Calculations on the Fe-Co compound FeCo3 (#139) with PET-OMat-S (machine-learned potential) yield an isotropic shear modulus μ (Hill approximation) of 76.88 GPa, a modulus of elasticity (Hill average) of 202.3 GPa, an elastic stiffness c11 of 235.8 GPa, an elastic stiffness c12 of 160.5 GPa, an elastic stiffness c13 of 154.7 GPa and an elastic stiffness c33 of 237.4 GPa.

With PET-OMat-S (machine-learned potential), we obtain for the manganese aluminum boride MnAlB (#12) an isotropic shear modulus μ (Hill approximation) of 108.5 GPa, a modulus of elasticity (Hill average) of 264.3 GPa, a Voigt-Reuss-Hill Poisson ratio ν_VRH of 0.218, a polycrystalline P-wave velocity of 7.841 km s⁻¹, an isotropic aggregate VS of 4.710 km s⁻¹ and a θD^el of 708.5 K.

Calculations on CaPd2Sb (Pnma) with PET-OMat-S (machine-learned potential) yield an isotropic shear modulus μ (Hill approximation) of 25.30 GPa, a modulus of elasticity (Hill average) of 68.51 GPa, a Voigt-Reuss-Hill Poisson ratio ν_VRH of 0.354, a polycrystalline P-wave velocity of 3.934 km s⁻¹, an isotropic aggregate VS of 1.871 km s⁻¹ and a θD^el of 225.3 K.

Calculations on Si3C2Ge (Pmn21) with PET-MAD-S 1.6 (machine-learned potential) yield an isotropic shear modulus μ (Hill approximation) of 109.8 GPa, a modulus of elasticity (Hill average) of 265.7 GPa, a Voigt-Reuss-Hill Poisson ratio ν_VRH of 0.209, a polycrystalline P-wave velocity of 8.799 km s⁻¹, an isotropic aggregate VS of 5.335 km s⁻¹ and a θD^el of 747.0 K.

Calculations on the V-Pt compound V2Pt (#69) with MEAM (force field) yield an isotropic shear modulus μ (Hill approximation) of 86.27 GPa, a modulus of elasticity (Hill average) of 225.5 GPa, an elastic stiffness c11 of 548.4 GPa, an elastic stiffness c12 of 105.2 GPa, an elastic stiffness c13 of 104.9 GPa and an elastic stiffness c33 of 207.2 GPa.

Calculations on Cu2Pd3O8 (Imm2) with DFT-PBEsol (remark: doubtful: the cells may differ in a second way, such as a distortion that only some of them made, so their differences needn't come from the stated change) yield an isotropic shear modulus μ (Hill approximation) of 46.29 GPa and a modulus of elasticity (Hill average) of 122.3 GPa.

Calculations on rocksalt IK with DFT-PBEsol yield an isotropic shear modulus μ (Hill approximation) of 6.27 GPa, a modulus of elasticity (Hill average) of 16.15 GPa, an elastic stiffness c11 of 31.19 GPa, an elastic stiffness c12 of 3.48 GPa, an elastic stiffness c44 of 3.44 GPa and a Voigt-Reuss-Hill Poisson ratio ν_VRH of 0.288. In experiments on it, the shear modulus is 6.2 GPa (cubic), the Young's modulus is 14 GPa, the C11 is 27.71 GPa (NaCl type, single crystal, 298 K, adiabatic), the C12 is 4.3 GPa (cubic, single crystal, 298 K), the C44 is 3.69 GPa (single crystal, 300 K) and the Poisson's ratio is 0.29 (NaCl structure, polycrystal, 298 K, Voigt-Reuss-Hill average of single-crystal constants, from single-crystal elastic constants).

Calculations on the rubidium sodium rhodium chloride Rb2NaRhCl6 (#164) with PET-OMat-S (machine-learned potential) yield an isotropic shear modulus μ (Hill approximation) of 3.22 GPa, a modulus of elasticity (Hill average) of 8.52 GPa, an elastic stiffness c11 of 20.02 GPa, an elastic stiffness c12 of 6.07 GPa, an elastic stiffness c13 of 1.00 GPa and an elastic stiffness c33 of 17.51 GPa.

Calculations on NbCoCuIn (F-43m) with DFT-PBEsol yield an isotropic shear modulus μ (Hill approximation) of 47.10 GPa, a modulus of elasticity (Hill average) of 130.0 GPa, an elastic stiffness c11 of 212.7 GPa, an elastic stiffness c12 of 164.4 GPa, an elastic stiffness c44 of 73.44 GPa and a Voigt-Reuss-Hill Poisson ratio ν_VRH of 0.380.

With Stillinger-Weber (force field), we obtain for the mercury selenide HgSe (#36) an isotropic shear modulus μ (Hill approximation) of 18.83 GPa, a modulus of elasticity (Hill average) of 50.37 GPa, a Voigt-Reuss-Hill Poisson ratio ν_VRH of 0.337, a polycrystalline P-wave velocity of 3.050 km s⁻¹, an isotropic aggregate VS of 1.511 km s⁻¹ and a θD^el of 166.0 K. When HgSe (F-43m) is measured, the shear modulus is 14.8 GPa (isotropic average of measured elastic constants) and the Poisson's ratio is 0.361 (isotropic average of measured elastic constants). When HgSe (zincblende, F-43m) is measured, the Debye temperature is 151 K (from elastic constants, low-temperature limit).

Calculations on the cadmium mercury sulfide Cd2HgS3 (#36) with DFT-HSE06 yield an isotropic shear modulus μ (Hill approximation) of 18.34 GPa, a modulus of elasticity (Hill average) of 49.87 GPa, a Voigt-Reuss-Hill Poisson ratio ν_VRH of 0.360, a polycrystalline P-wave velocity of 3.856 km s⁻¹, an isotropic aggregate VS of 1.806 km s⁻¹ and a θD^el of 205.2 K.

Calculations on Al4AsGa4N7 (#8) with PET-OMAD-S (machine-learned potential) yield an isotropic shear modulus μ (Hill approximation) of 83.53 GPa, a modulus of elasticity (Hill average) of 212.6 GPa, a Voigt-Reuss-Hill Poisson ratio ν_VRH of 0.273 and a HV (empirical estimate) of 12.61 GPa.

Calculations on shandite-type In2Rh3S2 with PET-OMat-S (machine-learned potential) yield an isotropic shear modulus μ (Hill approximation) of 57.66 GPa, a modulus of elasticity (Hill average) of 145.9 GPa, an elastic stiffness c11 of 199.1 GPa, an elastic stiffness c12 of 63.67 GPa, an elastic stiffness c13 of 59.61 GPa and an elastic stiffness c33 of 169.2 GPa.

With PET-OMat-S (machine-learned potential), we obtain for the Ti-V-Ir compound Ti5VIr6 (#71) an isotropic shear modulus μ (Hill approximation) of 93.83 GPa, a modulus of elasticity (Hill average) of 246.9 GPa, a Voigt-Reuss-Hill Poisson ratio ν_VRH of 0.316, a polycrystalline P-wave velocity of 5.096 km s⁻¹, an isotropic aggregate VS of 2.646 km s⁻¹ and a θD^el of 358.2 K.

Calculations on ordered ZrS0.5Se1.5 (#31) with PET-OMAD-S+D3(BJ) (machine-learned potential) yield an isotropic shear modulus μ (Hill approximation) of 25.79 GPa, a modulus of elasticity (Hill average) of 64.19 GPa and a Voigt-Reuss-Hill Poisson ratio ν_VRH of 0.244.

With SevenNet-0 (machine-learned potential), we obtain for Sc3In2Se6 (C2/m) an isotropic shear modulus μ (Hill approximation) of 15.25 GPa, a modulus of elasticity (Hill average) of 39.01 GPa, a Voigt-Reuss-Hill Poisson ratio ν_VRH of 0.279, a polycrystalline P-wave velocity of 3.254 km s⁻¹, an isotropic aggregate VS of 1.800 km s⁻¹ and a θD^el of 199.3 K.

Calculations on the tantalum tungsten molybdenum carbide TaWMo2C4 (#156) with PET-OMat-S (machine-learned potential) yield an isotropic shear modulus μ (Hill approximation) of 213.7 GPa, a modulus of elasticity (Hill average) of 529.1 GPa, an elastic stiffness c11 of 598.4 GPa, an elastic stiffness c12 of 186.0 GPa, an elastic stiffness c13 of 174.3 GPa and an elastic stiffness c33 of 778.1 GPa.

With MACE-MPA-0 (machine-learned potential), we obtain for the manganese vanadium boride MnVB6 (#8) an isotropic shear modulus μ (Hill approximation) of 183.9 GPa, a modulus of elasticity (Hill average) of 445.6 GPa, a highest Gamma-point phonon wavenumber of the calculated cell of 829.1 cm-1, an alloy formation enthalpy from the C2/m parent compounds VB3 and MnB3 of 14.39 meV per atom, a Voigt-Reuss-Hill Poisson ratio ν_VRH of 0.212 and a polycrystalline P-wave velocity of 10.34 km s⁻¹.

With PET-MAD-S 1.6 (machine-learned potential), we obtain for the Au-Cu-In compound Au3CuIn (#14) an isotropic shear modulus μ (Hill approximation) of 11.36 GPa, a modulus of elasticity (Hill average) of 32.88 GPa, a Voigt-Reuss-Hill Poisson ratio ν_VRH of 0.448, a polycrystalline P-wave velocity of 2.847 km s⁻¹, an isotropic aggregate VS of 0.878 km s⁻¹ and a θD^el of 115.0 K.

With PET-OMat-S (machine-learned potential), we obtain for the potassium rubidium lithium telluride KRb3Li4Te4 (#107) an isotropic shear modulus μ (Hill approximation) of 10.75 GPa, a modulus of elasticity (Hill average) of 26.86 GPa, a highest Gamma-point phonon wavenumber of the calculated cell of 309.8 cm-1, an alloy formation enthalpy from the P4/nmm parent compounds RbLiTe and KLiTe of 1.881 meV per atom, a Voigt-Reuss-Hill Poisson ratio ν_VRH of 0.249 and a polycrystalline P-wave velocity of 3.006 km s⁻¹.

With WC, we obtain for tetragonal S2Si (#122) an isotropic shear modulus μ (Hill approximation) of 20.04 GPa, a modulus of elasticity (Hill average) of 48.50 GPa, an elastic stiffness c11 of 55.20 GPa, an elastic stiffness c12 of -3.25 GPa, an elastic stiffness c13 of 29.46 GPa and an elastic stiffness c33 of 52.20 GPa.

Calculations on CdSe4TeZn4 (#44) with Stillinger-Weber (force field) yield an isotropic shear modulus μ (Hill approximation) of 28.01 GPa, a modulus of elasticity (Hill average) of 73.51 GPa, a Voigt-Reuss-Hill Poisson ratio ν_VRH of 0.312, a polycrystalline P-wave velocity of 4.331 km s⁻¹, an isotropic aggregate VS of 2.263 km s⁻¹ and a θD^el of 258.4 K.

With EAM (force field), we obtain for Ta3Cu2 (I4/mmm) an isotropic shear modulus μ (Hill approximation) of 42.64 GPa, a modulus of elasticity (Hill average) of 115.0 GPa, an elastic stiffness c11 of 146.7 GPa, an elastic stiffness c12 of 117.8 GPa, an elastic stiffness c13 of 110.5 GPa and an elastic stiffness c33 of 170.1 GPa.

Calculations on the manganese cobalt bismuth sulfide Mn2CoBi3S6 (#12) with PET-OMat-S (machine-learned potential) yield an isotropic shear modulus μ (Hill approximation) of 20.83 GPa, a modulus of elasticity (Hill average) of 57.42 GPa, a highest Gamma-point phonon wavenumber of the calculated cell of 329.3 cm-1, an alloy formation enthalpy from the R-3m parent compounds MnBiS2 and CoBiS2 of 6.676 meV per atom, a Voigt-Reuss-Hill Poisson ratio ν_VRH of 0.378 and a polycrystalline P-wave velocity of 4.014 km s⁻¹.

Calculations on Se2Te2Ti3 (#6) with MACE-MPA-0 (machine-learned potential) yield an isotropic shear modulus μ (Hill approximation) of 31.56 GPa, a modulus of elasticity (Hill average) of 77.23 GPa and a Voigt-Reuss-Hill Poisson ratio ν_VRH of 0.224.

Calculations on the strontium calcium oxide SrCa5O6 (#12) with MACE-MPA-0 (machine-learned potential) yield an isotropic shear modulus μ (Hill approximation) of 72.53 GPa, a modulus of elasticity (Hill average) of 176.6 GPa, a Voigt-Reuss-Hill Poisson ratio ν_VRH of 0.217, a polycrystalline P-wave velocity of 7.454 km s⁻¹, an isotropic aggregate VS of 4.478 km s⁻¹ and a θD^el of 602.1 K.

With PET-OMAD-S (machine-learned potential), we obtain for the Ba-Sr-Pd-Au compound Ba3SrPd2Au (#160) an isotropic shear modulus μ (Hill approximation) of 11.68 GPa, a modulus of elasticity (Hill average) of 31.10 GPa, a highest Gamma-point phonon wavenumber of the calculated cell of 110.3 cm-1, an alloy formation enthalpy from the R-3m parent compounds Sr4Pd2Au and Ba4Pd2Au of 10.07 meV per atom, a Voigt-Reuss-Hill Poisson ratio ν_VRH of 0.332 and a polycrystalline P-wave velocity of 2.616 km s⁻¹.

Calculations on As3BiCl4Te4 (#8) with PET-MAD-S 1.6+D3(BJ) (machine-learned potential) yield an isotropic shear modulus μ (Hill approximation) of 15.82 GPa, a modulus of elasticity (Hill average) of 39.35 GPa, a highest Gamma-point phonon wavenumber of the calculated cell of 255.9 cm-1, an alloy formation enthalpy from the P63mc parent compounds TeAsCl and TeBiCl of 2.285 meV per atom and a Voigt-Reuss-Hill Poisson ratio ν_VRH of 0.244.

Calculations on Al2CNNb4 (#164) with PET-OMat-S (machine-learned potential) yield an isotropic shear modulus μ (Hill approximation) of 90.10 GPa, a modulus of elasticity (Hill average) of 228.4 GPa, an elastic stiffness c11 of 251.8 GPa, an elastic stiffness c12 of 74.86 GPa, an elastic stiffness c13 of 143.6 GPa and an elastic stiffness c33 of 272.6 GPa.

With DFT-PBEsol, we obtain for AsBGa2N2 (#44) an isotropic shear modulus μ (Hill approximation) of 99.27 GPa, a modulus of elasticity (Hill average) of 246.8 GPa, a Voigt-Reuss-Hill Poisson ratio ν_VRH of 0.243, a polycrystalline P-wave velocity of 7.107 km s⁻¹, an isotropic aggregate VS of 4.140 km s⁻¹ and a θD^el of 595.6 K.

With PET-MAD-S 1.6 (machine-learned potential), we obtain for Al4GeRu6Si (#12) an isotropic shear modulus μ (Hill approximation) of 115.8 GPa, a modulus of elasticity (Hill average) of 293.2 GPa, a highest Gamma-point phonon wavenumber of the calculated cell of 360.0 cm-1, an alloy formation enthalpy from the Cmmm parent compounds Ru3Al2Si and Ru3Al2Ge of 2.066 meV per atom, a Voigt-Reuss-Hill Poisson ratio ν_VRH of 0.266 and a polycrystalline P-wave velocity of 6.492 km s⁻¹.

Calculations on La5Lu3O28Si8 (#1) with DFT-PBEsol yield an isotropic shear modulus μ (Hill approximation) of 43.74 GPa, a modulus of elasticity (Hill average) of 118.5 GPa, a highest Gamma-point phonon wavenumber of the calculated cell of 996.5 cm-1, an alloy formation enthalpy from the P43212 parent compounds Lu2Si2O7 and La2Si2O7 of 18.02 meV per atom, a Voigt-Reuss-Hill Poisson ratio ν_VRH of 0.354 and a polycrystalline P-wave velocity of 5.915 km s⁻¹.